Computed values

At the DFT (PBE) level, ordered Sn₀.₂₅Ge₀.₇₅ (space group R3m) (-2% uniaxial strain along [0001]) shows a volume per atom of 26.9 Å3/atom.
At the PBE+D3(BJ) level, TiMoS₂Te₂ (space group P6̄m2) (+1.5% biaxial strain in the (0001) plane, other dimensions held) shows a net magnetization of 0.04 μB per atom.
At the LAK level, ScInAlN3 (space group P3m1) shows a calculated smallest valence-to-conduction band gap at the same k-point of 2.882 eV.
At the DFT (PBEsol) level, TaIrS₄ (space group Pmn2₁) shows a calculated band gap of 0.20 eV.
According to AM05, OsFe₂Pt (space group P4/mmm) has a net magnetization of 0.00 μB per atom.
According to MACE-MPA-0 (machine-learned potential), MnLi (space group Pm3̄m) (on the lattice of MnV) (remark: without LO-TO splitting) has an ω_max(Γ) of 418 cm-1.
According to MACE-MPA-0 (machine-learned potential), Au2Ga2SbBi3 (space group Pm) has a frequency of the lowest Γ-point optical mode (negative values denote imaginary frequencies) of 24.51 cm-1.
At the optB86b-vdW level, Nb₄VN₅ (space group I4/mmm) shows a calculated band gap of 0.00 eV.
According to GW (G0W0@PBE), rutile SnO2 (space group P42/mnm) (+2% biaxial strain in the (001) plane) has a calculated smallest valence-to-conduction band gap at the same k-point of 2.243 eV. Experiment gives unstrained SnO2 (rutile, P42/mnm) a band gap of 3.8 eV (powder, UV-vis-NIR diffuse reflectance).
At the DFT (PBE) level, Ca2TaSnO6 (space group P4/mmm) shows a volume per atom of 14.2 Å3/atom.
At the DFT (PBEsol) level, ScInSi₂O₇ (space group C2) (at 3 GPa) shows a longest Sc bond length in the first coordination shell of 2.146 Å and a volumetric strain of -1.790 %.
At the DFT (r2SCAN) level, VNbO4 (space group P-421m) (no spin) (remark: doubtful) shows an electronic DOS in a window of about ±0.4 eV centered on the Fermi energy of 0.732 states/eV per atom.